rock-salt PbSe by MS2 -> shear modulus (Hill average) 30.25 GPa, Young's modulus (Hill average) 76.57 GPa, elastic constant C11 138.9 GPa, elastic constant C12 12.28 GPa, elastic constant C44 17.53 GPa [experiment: shear modulus 25.3 GPa (300 K, from measured sound speeds, ultrasonic pulse-echo), Young's modulus 65.2 GPa (rock salt, ultrasonic sound velocity), C11 123.7 GPa (rock salt, 298 K), C12 19.3 GPa (300 K), C44 15.91 GPa (298 K)]
SnZnAg2Te4 (I-42m) by MACE-MPA-0 (machine-learned potential) -> shear modulus (Hill average) 10.53 GPa, Young's modulus (Hill average) 28.75 GPa, elastic constant C11 41.61 GPa, elastic constant C12 31.47 GPa, elastic constant C13 31.63 GPa, elastic constant C33 47.81 GPa
Mn3Pt (Pm-3m) by MACE-MPA-0 (machine-learned potential) (remark: not the ground state) -> shear modulus (Hill average) 80.00 GPa, Young's modulus (Hill average) 199.8 GPa, elastic constant C11 191.5 GPa, elastic constant C12 103.3 GPa, elastic constant C44 119.1 GPa, Poisson's ratio (Hill average) 0.249
HfTiSi4 (Amm2) by SevenNet-0 (machine-learned potential) -> shear modulus (Hill average) 45.16 GPa, Young's modulus (Hill average) 121.5 GPa
InAlO3 (R32) by SevenNet-l3i5+D3(BJ) (machine-learned potential) -> shear modulus (Hill average) 87.34 GPa, Young's modulus (Hill average) 228.3 GPa, elastic constant C11 346.7 GPa, elastic constant C12 172.1 GPa, elastic constant C13 118.5 GPa, elastic constant C33 282.6 GPa
hexagonal-diamond Ge (P63/mmc) by GGA-PBE -> shear modulus (Hill average) 43.81 GPa, Young's modulus (Hill average) 105.6 GPa, elastic constant C11 122.4 GPa, elastic constant C12 31.14 GPa, elastic constant C13 22.06 GPa, elastic constant C33 143.1 GPa [experiment: Ge (Fd-3m): shear modulus 54.5 GPa (isotropic aggregate from single-crystal elastic data), Young's modulus 128 GPa]
Ta5MoN6 (P-6m2) by PET-OMat-S (machine-learned potential) -> shear modulus (Hill average) 204.8 GPa, Young's modulus (Hill average) 512.5 GPa, elastic constant C11 622.9 GPa, elastic constant C12 195.8 GPa, elastic constant C13 180.7 GPa, elastic constant C33 734.3 GPa
WNbSb2 (P-6m2) by MACE-MPA-0 (machine-learned potential) (remark: doubtful: it relaxed to a cell whose proportions differ from the given one's by over 8%) -> shear modulus (Hill average) 60.73 GPa, Young's modulus (Hill average) 160.6 GPa, elastic constant C11 208.1 GPa, elastic constant C12 83.19 GPa, elastic constant C13 173.2 GPa, elastic constant C33 251.5 GPa
Pb5SnGe6 (P-4m2) by PET-OMAD-S (machine-learned potential) -> shear modulus (Hill average) 14.15 GPa, Young's modulus (Hill average) 38.14 GPa, elastic constant C11 63.15 GPa, elastic constant C12 26.63 GPa, elastic constant C13 35.67 GPa, elastic constant C33 53.26 GPa
ordered Cd0.5Zn0.5Te (P-4m2) by GGA-PBEsol -> shear modulus (Hill average) 18.52 GPa, Young's modulus (Hill average) 49.01 GPa, elastic constant C11 74.92 GPa, elastic constant C12 24.41 GPa, elastic constant C13 38.62 GPa
pyrochlore Lu2Hf2O7 (Fd-3m) by GGA-PBEsol -> shear modulus (Hill average) 103.3 GPa, Young's modulus (Hill average) 261.9 GPa, elastic constant C11 346.4 GPa, elastic constant C12 108.6 GPa, elastic constant C44 94.04 GPa
ordered In0.5Ga0.5P (P-4m2), cell parameters taken from InGaAs2 by PET-MAD-S 1.6 (machine-learned potential) -> shear modulus (Hill average) 36.58 GPa, Young's modulus (Hill average) 85.82 GPa, elastic constant C11 96.57 GPa, elastic constant C12 7.18 GPa, elastic constant C13 26.33 GPa, elastic constant C33 80.93 GPa
AlGa3N2P2 (Cmm2) by MACE-MPA-0 (machine-learned potential) -> shear modulus (Hill average) 40.06 GPa, Young's modulus (Hill average) 104.6 GPa, Poisson's ratio (Hill average) 0.305, Vickers hardness (empirical estimate) 6.048 GPa, longitudinal speed of sound in a polycrystal 5.760 km/s, transverse speed of sound in a polycrystal 3.050 km/s
WMo4S10 (Cm) by PET-OMat-S+D3(BJ) (machine-learned potential) -> shear modulus (Hill average) 36.10 GPa, Young's modulus (Hill average) 89.80 GPa, Poisson's ratio (Hill average) 0.244
Bi4PO4Br (C2/m) by MACE-MPA-0 (machine-learned potential) -> shear modulus (Hill average) 20.09 GPa, Young's modulus (Hill average) 51.67 GPa
ordered Sn0.625Si0.375 (P3m1) by GFN1-xTB (tight binding) -> shear modulus (Hill average) 17.52 GPa, Young's modulus (Hill average) 46.79 GPa, elastic constant C11 65.31 GPa, elastic constant C12 30.42 GPa, elastic constant C13 35.76 GPa, elastic constant C33 103.1 GPa
YTi2CoH6 (Amm2) by MACE-MPA-0 (machine-learned potential) -> shear modulus (Hill average) 45.27 GPa, Young's modulus (Hill average) 119.5 GPa, Poisson's ratio (Hill average) 0.320, longitudinal speed of sound in a polycrystal 5.959 km/s, transverse speed of sound in a polycrystal 3.065 km/s, elastic Debye temperature 498.8 K
Ca4PSbO (Cmcm), Amm2 chemical order, 78% hetero-pairs by MACE-MPA-0 (machine-learned potential) -> shear modulus (Hill average) 33.49 GPa, Young's modulus (Hill average) 81.94 GPa, highest zone-centre vibration of the computed cell 406.5 cm⁻¹, energy relative to the I4mm order 18.17 meV/atom
cubic GaSb, cell parameters taken from GaBi by GGA-PBEsol -> shear modulus (Hill average) 26.58 GPa, Young's modulus (Hill average) 61.49 GPa, elastic constant C11 56.89 GPa, elastic constant C12 16.36 GPa, elastic constant C44 31.87 GPa, Poisson's ratio (Hill average) 0.157 [experiment: unstrained GaSb (F-43m): shear modulus 34.2 GPa (isotropic average of measured elastic constants), C11 88.39 GPa (single crystal, 298 K), C12 40.4 GPa (single crystal, 298 K, adiabatic), C44 43.24 GPa (single crystal, 293 K, ultrasonic); unstrained GaSb (cubic, F-43m): Young's modulus 76 GPa (298 K); unstrained GaSb (zincblende, F-43m): Poisson's ratio 0.31]
V2Ti3CN4 (R-3m) by GFN1-xTB (tight binding) -> shear modulus (Hill average) 113.0 GPa, Young's modulus (Hill average) 291.8 GPa, elastic constant C11 397.9 GPa, elastic constant C12 179.8 GPa, elastic constant C13 145.4 GPa, elastic constant C33 360.5 GPa
h-ScN (P63/mmc) by PET-MAD-S 1.6 (machine-learned potential) -> shear modulus (Hill average) 67.91 GPa, Young's modulus (Hill average) 177.8 GPa, Poisson's ratio (Hill average) 0.309, longitudinal speed of sound in a polycrystal 8.172 km/s, transverse speed of sound in a polycrystal 4.298 km/s, elastic Debye temperature 603.7 K [experiment: ScN (Fm-3m): Debye temperature 721 K]
NaMoCs2F6 (Fm-3m) by MACE-MPA-0 (machine-learned potential) -> shear modulus (Hill average) 20.22 GPa, Young's modulus (Hill average) 51.50 GPa, elastic constant C11 59.20 GPa, elastic constant C12 27.31 GPa, elastic constant C44 23.69 GPa, Poisson's ratio (Hill average) 0.274
Fe2Ni (C2/m) by MEAM (force field) (remark: doubtful: it relaxed to a cell whose proportions differ from the given one's by over 8%) -> shear modulus (Hill average) 57.36 GPa, Young's modulus (Hill average) 154.9 GPa, highest zone-centre vibration of the computed cell 269.4 cm⁻¹, Poisson's ratio (Hill average) 0.350, longitudinal speed of sound in a polycrystal 5.547 km/s, transverse speed of sound in a polycrystal 2.662 km/s
B2 NiAl (Pm-3m) by PET-OMat-S (machine-learned potential) -> shear modulus (Hill average) 73.48 GPa, Young's modulus (Hill average) 190.8 GPa, elastic constant C11 204.5 GPa, elastic constant C12 134.2 GPa, elastic constant C44 119.8 GPa [experiment: shear modulus 71.5 GPa (B2, 298 K), Young's modulus 190 GPa, C11 212 GPa, C12 143 GPa (B2, single crystal, 298 K), C44 113 GPa (β2 (CsCl type), single crystal, 298 K)]
Ru2Ni2GeSi (P-6m2) by PET-OMat-S (machine-learned potential) -> shear modulus (Hill average) 81.35 GPa, Young's modulus (Hill average) 217.3 GPa, elastic constant C11 340.8 GPa, elastic constant C12 209.5 GPa, elastic constant C13 144.7 GPa, elastic constant C33 313.8 GPa
orthorhombic BaH2 by MACE-MPA-0 (machine-learned potential) -> shear modulus (Hill average) 16.86 GPa, Young's modulus (Hill average) 43.72 GPa, Poisson's ratio (Hill average) 0.296, longitudinal speed of sound in a polycrystal 3.721 km/s, transverse speed of sound in a polycrystal 2.002 km/s, elastic Debye temperature 252.4 K
AgMo (Cmmm) by PET-MAD-S 1.6 (machine-learned potential) -> shear modulus (Hill average) 44.01 GPa, Young's modulus (Hill average) 120.6 GPa, Poisson's ratio (Hill average) 0.370, longitudinal speed of sound in a polycrystal 4.565 km/s, transverse speed of sound in a polycrystal 2.074 km/s, elastic Debye temperature 273.2 K
AuAgTe (Cmcm) by optB88-vdW (remark: doubtful: it relaxed to a cell whose proportions differ from the given one's by over 8%) -> shear modulus (Hill average) 15.77 GPa, Young's modulus (Hill average) 41.99 GPa, Poisson's ratio (Hill average) 0.331, longitudinal speed of sound in a polycrystal 2.556 km/s, transverse speed of sound in a polycrystal 1.284 km/s, elastic Debye temperature 146.6 K
Al3NiTi2 (Pmm2) by EAM (force field) -> shear modulus (Hill average) 33.29 GPa, Young's modulus (Hill average) 88.36 GPa, Poisson's ratio (Hill average) 0.327, longitudinal speed of sound in a polycrystal 5.660 km/s, transverse speed of sound in a polycrystal 2.869 km/s, elastic Debye temperature 379.1 K
GaTlF4 (I-4m2) by LDA -> shear modulus (Hill average) 11.32 GPa, Young's modulus (Hill average) 30.70 GPa, elastic constant C11 57.27 GPa, elastic constant C12 30.34 GPa, elastic constant C13 28.56 GPa
ordered AgCl0.5I0.5 (R-3m) by MACE-MPA-0 (machine-learned potential) -> shear modulus (Hill average) 5.74 GPa, Young's modulus (Hill average) 16.35 GPa, elastic constant C11 46.97 GPa, elastic constant C12 32.95 GPa, elastic constant C13 28.77 GPa, elastic constant C33 43.69 GPa
PtGa2 (Fm-3m), on the lattice of PtSn2 by PET-OMat-S (machine-learned potential) -> shear modulus (Hill average) 16.77 GPa, Young's modulus (Hill average) 36.47 GPa, elastic constant C11 39.74 GPa, elastic constant C12 2.24 GPa, elastic constant C44 15.57 GPa